First-principles data

1. YIrSi3 (I4mm): PBEsol volume 16.8 A^3/atom
2. CZGeS (Fmm2, orthorhombic): r2SCAN volume 18.5 A^3/atom
3. barium nickel tetrafluoride (Cmc21, orthorhombic): PET-OMat-S (machine-learned potential) volume 15.3 A^3/atom; vs experiment: volume = 14.59 Å³/atom (296 K, diffraction)
4. rocksalt plutonium antimonide: OFR2 volume 29.6 A^3/atom; vs experiment: volume = 30.15 Å³/atom (diffraction)
5. CdZn3SeTe3 (Cm): HSE06 volume 28.9 A^3/atom
6. Cs2CuAgCrTe4 (Cm): HSE12s volume 31.9 A^3/atom
7. Y5LuRu4Ni2 (I4/mmm, tetragonal): PET-OMat-S (machine-learned potential) volume 19.3 A^3/atom
8. BeMg2Te2Se (Cm): HSE06 volume 27.4 A^3/atom
9. FeCo6NiPd (Cm, monoclinic): PBEsol volume 11.0 A^3/atom
10. KOsOBr4 (C2/m, monoclinic): vdW-DF-cx (remark: doubtful) volume 24.7 A^3/atom
11. Hf4C2SO (C2/m, monoclinic): r2SCAN volume 13.5 A^3/atom
12. Pt3TeS5 (Cm, monoclinic): rVV10 volume 20.7 A^3/atom
13. TiCo2Al5 (P2/m, monoclinic): r2SCAN volume 13.7 A^3/atom
14. InAl3AsSb3 (Cm, monoclinic): PET-OMAD-S (machine-learned potential) volume 28.6 A^3/atom
15. ordered Mg0.75Zn0.25Pt (Fmmm, orthorhombic): PBEsol volume 14.9 A^3/atom
16. Sc2PdAg (P4/mmm, tetragonal): r²SCAN+D3(BJ)-ATM volume 18.7 A^3/atom